DFT results

MN15 predicts that CdZnSrF6 (P312) (+1% (0001) biaxial strain) has a volume of 15.3 Å³ per atom.

DFT-r2SCAN predicts that Ir5Fe (Cmmm) (+2.4% strain applied along the [100] axis) has a lattice constant a of 3.927 Å, a lattice constant b of 11.38 Å, a lattice constant c of 3.781 Å, a density of 19.98 g/cm³, a mean distance to the nearest neighbour of 2.669 Å and a shortest distance from Fe to its first shell of neighbours of 2.647 Å.

DFT-PBEsol predicts that Y2AsTe (R-3m) has an elastic Debye temperature of 304.4 K.

DFT-HSE06 predicts that Pb6S2Te3Se (Cm) has a density of 7.888 g/cm³, a lattice constant a of 23.05 Å, a lattice constant b of 4.437 Å, a lattice constant c of 7.728 Å, a β of the conventional cell of 109.6 ° and a mean distance from Te to its 6 nearest neighbours of 3.231 Å.

DFT-PBEsol gives Ti2Fe3S4 (Cm) (remark: doubtful: two programs disagree under PBEsol) an energy of mixing from Ti5S4 and Fe5S4 in the I4/m structure of 35.56 meV/atom.

DFT-PBEsol predicts that AlIn3Sb2As2 (C2) has a lowest optical phonon at the zone centre (negative if imaginary) of 45.83 cm⁻¹.

MACE-MPA-0 (machine-learned potential) gives ZnIr2Ge (Fm-3m) a lowest optical phonon at the zone centre (negative if imaginary) of 130.8 cm⁻¹.

DFT-HSE06 predicts that GaAlBaO4 (Cc) has a volume of 15.4 Å³ per atom.

HISS gives AlGa3PN3 (Pm) (-1.6% strain applied along the [100] axis) a volume of 12.7 Å³ per atom.

DFT-r2SCAN gives Al3SeS (P2/m) a mean distance from the Al site to its 6 nearest neighbours of 2.832 Å.

rVV10 predicts that PbSrCl2I2 (P-1) has a calculated band gap of 2.82 eV.

DFT-PBEsol predicts that AgLiS (F-43m) has a lowest optical phonon at the zone centre (negative if imaginary) of 150.9 cm⁻¹.

PBE0-1/3 gives AgLi4Br5 (R3m) a calculated band gap of 5.23 eV.

mBEEF predicts that ScSb3Se6 (R3m) has a mean electron effective mass of 0.25 electron masses.

As measured, In0.8Ga0.2N (alloy, P63mc) has a band gap of 0.98 eV (film, 10 K, photoluminescence). SOGGA gives ordered In0.8Ga0.2N (C2/m) a calculated smallest direct gap of 0.520 eV.

DFT-r2SCAN predicts that CaMg6Y (P-6m2) has a volume of 25.9 Å³ per atom.